First-principles data

Calculations on the point defect C_{N} (site 1 of 8) in monoclinic SnGe3Si2N8 (space group Pm) (6.25% C substitution) with PBE (remark: doubtful) yield a calculated widest gap near the Fermi level of 0.580 eV.
With rev-vdW-DF2, we obtain for hexagonal WSeTe (space group P-6m2) a calculated widest gap near the Fermi level of 0.649 eV and a calculated gap between filled and empty levels of 0.649 eV.
With optB88-vdW, we obtain for the point defect B_{Si} (site 3 of 3) in monoclinic ordered Sn0.125Si0.375Ge0.5 (space group C2) (1 out of 12) a calculated widest gap near the Fermi level of 0.338 eV and a calculated gap between filled and empty levels of 0.000 eV.
With LDA, we obtain for a neutral S vacancy (site 2 of 4) in WMoS2Se2 (space group Pm) (24-atom cell) a calculated widest gap near the Fermi level of 0.349 eV and a calculated gap between filled and empty levels of 0.349 eV. As measured, WMoS2Se2 (alloy, P63/mmc) has an optical gap of 1.74 eV (nanostructure, UV-Vis absorbance).
Calculations on the point defect In_{Sn} in trigonal ZrSnSe4 (space group P-3m1) (1 out of 4) with LDA (remark: doubtful: the moment doesn't fit the electron count, so bands are partly filled on this k-mesh) yield a calculated widest gap near the Fermi level of 0.244 eV and a calculated gap between filled and empty levels of 0.000 eV.
Calculations on monoclinic BiSb5Se3Te6 (space group Cm) with HSE06 yield a calculated widest gap near the Fermi level of 0.427 eV and a calculated gap between filled and empty levels of 0.427 eV.
Calculations on InGa3N4 (space group P63mc) with HSE06@PBE yield a calculated widest gap near the Fermi level of 2.341 eV and a calculated gap between filled and empty levels of 2.341 eV. Experiment gives InGa3N4 (alloy, P63mc) a band gap of 2.55 eV (film, 105 nm, 295 K, optical transmission).
Calculations on trigonal ordered Mg0.5Zn0.5O (space group P3m1) with HSE06@PBE yield a calculated widest gap near the Fermi level of 3.467 eV and a calculated gap between filled and empty levels of 3.467 eV. When Mg0.5Zn0.5O (alloy, P63mc) is measured, the band gap is 4.5 eV (film).
With LDA, we obtain for the point defect Cd_{Al} (site 2 of 4) in trigonal ordered AlSe0.75S0.25 (space group P3m1) (1 out of 16) a calculated widest gap near the Fermi level of 0.689 eV and a calculated gap between filled and empty levels of 0.000 eV.
With PBE+D3, we obtain for the point defect Sn_{As} in trigonal InAlAsP (space group P3m1) (1 out of 9) a calculated widest gap near the Fermi level of 0.785 eV and a calculated gap between filled and empty levels of 0.000 eV.
Calculations on C substituting for N (site 6 of 6) in In2AlN3 (space group P3m1) (1 in 18) with r2SCAN+rVV10 yield a calculated widest gap near the Fermi level of 0.804 eV and a calculated gap between filled and empty levels of 0.000 eV.
Calculations on the neutral point defect V_{Sr} in orthorhombic Sr2PbO4 (strontium orthoplumbate) (space group Pbam) (supercell size: 28 atoms) with PBEsol yield a calculated widest gap near the Fermi level of 1.462 eV and a calculated gap between filled and empty levels of 0.000 eV. Experimentally, undoped Sr2PbO4 (orthorhombic Pbam) has a band gap of 1.75 eV (powder, 300 K, UV-Vis diffuse reflectance).
Calculations on the neutral point defect V_{Se} (site 4 of 4) in monoclinic Cd3SSe2 (space group Cm) (supercell size: 24 atoms) with HSE06@PBE yield a calculated widest gap near the Fermi level of 1.972 eV and a calculated gap between filled and empty levels of 1.972 eV.
With r2SCAN+D3(BJ), we obtain for the point defect Sn_{Al} (site 5 of 6) in monoclinic Al6As4PSb (space group Cm) (1 out of 12) a calculated widest gap near the Fermi level of 0.705 eV and a calculated gap between filled and empty levels of 0.000 eV.
Calculations on wurtzite cadmium(II) selenide with LDA yield a calculated widest gap near the Fermi level of 0.465 eV and a calculated gap between filled and empty levels of 0.465 eV. Experimentally, CdSe (P63mc) has a band gap of 1.74 eV (300 K).
Calculations on the neutral point defect V_{Te} in trigonal CdZnSeTe (space group P3m1) (supercell size: 36 atoms) with PBE yield a calculated widest gap near the Fermi level of 1.105 eV and a calculated gap between filled and empty levels of 1.105 eV.
With PBE+D3(BJ), we obtain for the neutral point defect V_{Mo} in trigonal WMoSSe3 (space group P3m1) (supercell size: 24 atoms) a calculated widest gap near the Fermi level of 0.258 eV and a calculated gap between filled and empty levels of 0.000 eV.
Calculations on rhombohedral ordered Sc0.8In0.2N (space group R-3m) with PBE yield a calculated widest gap near the Fermi level of 0.449 eV and a calculated gap between filled and empty levels of 0.449 eV.
With PBEsol+D3(BJ), we obtain for tetragonal germanium(IV) oxide a calculated widest gap near the Fermi level of 1.312 eV and a calculated gap between filled and empty levels of 1.312 eV. In the lab, GeO2 (P42/mnm) shows a band gap of 4.68 eV (rutile).
Calculations on the neutral point defect V_{Sb} (site 2 of 3) in trigonal GeBiSb3Te7 (space group P3m1) (supercell size: 36 atoms) with PBEsol0 yield a calculated widest gap near the Fermi level of 0.609 eV and a calculated gap between filled and empty levels of 0.000 eV.
Calculations on the point defect Bi_{Ti} in tetragonal ordered Zr0.5Ti0.5O2 (space group I-4m2) ((001)-oriented, in-plane biaxial strain of -1%, 1 of 5 sites doped) with PBE yield a calculated widest gap near the Fermi level of 1.337 eV and a calculated gap between filled and empty levels of 0.133 eV. Experiment gives undoped Zr0.5Ti0.5O2 (alloy, Pbcn) a band gap of 3.65 eV (diffuse reflectance at room temperature).
Calculations on the neutral point defect V_{Se} (site 2 of 3) in monoclinic Cd5ZnSe3Te3 (space group Cm) (supercell size: 36 atoms) with PBEsol yield a calculated widest gap near the Fermi level of 0.794 eV and a calculated gap between filled and empty levels of 0.794 eV.
With HSE06, we obtain for the point defect Pb_{Li} in hexagonal LiCNS (space group P6_3mc) (1 out of 8) a calculated widest gap near the Fermi level of 2.964 eV, a calculated gap between filled and empty levels of 0.065 eV, a net spin moment of the cell of 1 μB and a largest spin moment on one atom of 0.266 μB.
With PBE+D3(BJ), we obtain for rh-diindium trioxide a calculated widest gap near the Fermi level of 1.102 eV and a calculated gap between filled and empty levels of 1.102 eV. Measurements on In2O3 (R-3c) find an optical gap of 3.7 eV (corundum (α)).
Calculations on the neutral point defect V_{Ti} in orthorhombic TiSi3C4 (space group Pmm2) (supercell size: 32 atoms) with PBE yield a calculated widest gap near the Fermi level of 0.559 eV and a calculated gap between filled and empty levels of 0.000 eV.
Calculations on the point defect Al_{Mg} (next to 1 S and 3 Se) in orthorhombic Mg3SSe2 (space group Imm2) (1 out of 15) with PBEsol yield a calculated widest gap near the Fermi level of 2.538 eV and a calculated gap between filled and empty levels of 0.000 eV.
With r2SCAN+D3(BJ), we obtain for the neutral point defect Ga_{Ta} in orthorhombic Cd2GaTaP4 (space group Pmm2) (supercell size: 32 atoms) a calculated widest gap near the Fermi level of 0.536 eV and a calculated gap between filled and empty levels of 0.000 eV.
Calculations on the neutral point defect Mo_{W} (site 1 of 2) in hexagonal ordered W0.75Mo0.25S2 (space group P-6m2) (supercell size: 48 atoms) with GFN1-xTB (tight binding) yield a calculated widest gap near the Fermi level of 0.925 eV and a calculated gap between filled and empty levels of 0.925 eV. Experiment gives W0.75Mo0.25S2 (alloy, P63/mmc) an optical gap of 1.9 eV (1 layer, reflectance contrast at room temperature).
With RPBE, we obtain for the neutral point defect V_{Sb} in PbSb2O6-type strontium metaantimonate (supercell size: 27 atoms) a calculated widest gap near the Fermi level of 2.314 eV and a calculated gap between filled and empty levels of 0.415 eV. Experimentally, undoped SrSb2O6 (P-31m) has a band gap of 5.0 eV (powder, optical).
With HSE06, we obtain for S substituting for Br in a sheet of AuBr (1 in 18) (remark: doubtful: the cells may be in different spin or electronic states, so their differences needn't come from the stated change) a calculated widest gap near the Fermi level of 2.472 eV.
With r2SCAN+rVV10, we obtain for a neutral S interstitial in 1T-TiS2 (space group P-3m1) (under +1% of biaxial strain in the (0001) plane, 27-atom cell) a calculated widest gap near the Fermi level of 0.337 eV and a calculated gap between filled and empty levels of 0.337 eV. As measured, undoped TiS2 (C6, P-3m1) has an optical gap of 0.7 eV (298 K, Ti1+xS2, x near 0).
With r²SCAN, we obtain for the point defect Pb_{In} (site 4 of 4) in monoclinic ordered In0.8Ga0.2P (space group Cm) (1 out of 12) a calculated widest gap near the Fermi level of 0.613 eV and a calculated gap between filled and empty levels of 0.000 eV. In experiments on undoped In0.8Ga0.2P (alloy, F-43m), the band gap is 1.54 eV (single crystal, 300 K, direct, absorption).